Computed values

When wurtzite ZnO (P63mc) is calculated with DFT-LDA, the atomic volume is 11.4 A^3/atom. Experimentally, ZnO (P63mc) has a volume of 11.90 Å³/atom (293 K, diffraction).
We ran DFT (PBEsol) on RbKCaSnO$_4$ (P2/m) and found that its atomic volume is 15.2 A^3/atom.
When Se (C2/m) is calculated with rVV10, the atomic volume is 29.3 A^3/atom. In experiments on Se (P21/c), the volume is 29.81 Å³/atom (299 K, diffraction).
When CrFeCoSi (F$\bar{4}$3m) is calculated with optB86b-vdW (remark: doubtful), the atomic volume is 11.0 A^3/atom.
We ran AM05 on Cu₂HgSnTe₂Se₂ (#42) and found that its atomic volume is 27.1 A^3/atom.
When MgCuZn2 (I-4m2) is calculated with SOGGA11, the atomic volume is 16.0 A^3/atom.
When Hf5Cd (P4/mmm) (-1% uniaxial strain along [100]) is calculated with r2SCAN meta-GGA, the atomic volume is 21.9 A^3/atom.
We ran HSE06 hybrid DFT on Ir2CuAl4 (R-3m) and found that its atomic volume is 14.6 A^3/atom.